First-principles data

Calculations on In2Al2O3S3 (R3) with MACE-MPA-0 (machine-learned potential) yield a second-order elastic constant C44 of 24.28 GPa.

With SevenNet-l3i5 (machine-learned potential), we obtain for GaWN2 (P6_3/mmc) a second-order elastic constant C44 of 25.10 GPa, a highest zone-center phonon frequency of the computed cell of 653.9 1/cm, a Poisson's ratio (Voigt–Reuss–Hill average) of 0.437, a polycrystalline longitudinal sound velocity of 6.943 km/s, a polycrystalline transverse sound velocity of 2.318 km/s and an elastic Debye temperature θD of 356.7 K.

With PET-MAD-S 1.6 (machine-learned potential), we obtain for InAl2P3 (P3m1) a second-order elastic constant C44 of 34.64 GPa, a Poisson's ratio (Voigt–Reuss–Hill average) of 0.274, an empirical Vickers hardness estimate of 5.965 GPa, a polycrystalline longitudinal sound velocity of 6.237 km/s, a polycrystalline transverse sound velocity of 3.478 km/s and an elastic Debye temperature θD of 410.4 K.

Calculations on K5Cd2As3 (I4/mmm) with PET-OMat-S (machine-learned potential) yield a second-order elastic constant C44 of 13.45 GPa, a Poisson's ratio (Voigt–Reuss–Hill average) of 0.257, a polycrystalline longitudinal sound velocity of 3.296 km/s, a polycrystalline transverse sound velocity of 1.885 km/s and an elastic Debye temperature θD of 197.5 K.

Calculations on TiHf3C3N (R3m) with SevenNet-0 (machine-learned potential) yield a second-order elastic constant C44 of 146.4 GPa.

With PET-OMAD-S (machine-learned potential), we obtain for NbTa5C6 (P-3m1) a second-order elastic constant C44 of 203.6 GPa, a Poisson's ratio (Voigt–Reuss–Hill average) of 0.283, a polycrystalline longitudinal sound velocity of 6.108 km/s, a polycrystalline transverse sound velocity of 3.357 km/s and an elastic Debye temperature θD of 501.7 K.

Calculations on BaCaF2Br2 (R3m) with SevenNet-l3i5 (machine-learned potential) yield a second-order elastic constant C44 of 8.80 GPa.

With PET-MAD-S 1.6 (machine-learned potential), we obtain for W2ZrC3 (P-3m1) a second-order elastic constant C44 of 203.7 GPa.

Experiment gives Ta (Im-3m) a C44 of 82.5 GPa (at 25 °C, by ultrasonic pulse superposition, on a single crystal). Calculations on Ta (Im-3m) with vdW-DF-cx yield a second-order elastic constant C44 of 81.36 GPa.

With DFT-PBE, we obtain for SrHfS3 (Pm-3m) a second-order elastic constant C44 of 32.01 GPa, a Poisson's ratio (Voigt–Reuss–Hill average) of 0.278, a polycrystalline longitudinal sound velocity of 5.219 km/s, a polycrystalline transverse sound velocity of 2.894 km/s and an elastic Debye temperature θD of 330.3 K.

With MACE-MPA-0 (machine-learned potential), we obtain for Na2TaNbO6 (P4/mmm) a second-order elastic constant C44 of 72.85 GPa, a Poisson's ratio (Voigt–Reuss–Hill average) of 0.269, a polycrystalline longitudinal sound velocity of 7.633 km/s, a polycrystalline transverse sound velocity of 4.289 km/s and an elastic Debye temperature θD of 608.2 K.

Calculations on Na2NiO2 (I4/mmm) with DFT-PBEsol (remark: not the ground state) yield a second-order elastic constant C44 of 21.04 GPa, a maximum local spin moment of 1.234 μB, a Poisson's ratio (Voigt–Reuss–Hill average) of 0.260, a polycrystalline longitudinal sound velocity of 4.966 km/s, a polycrystalline transverse sound velocity of 2.829 km/s and an elastic Debye temperature θD of 389.3 K.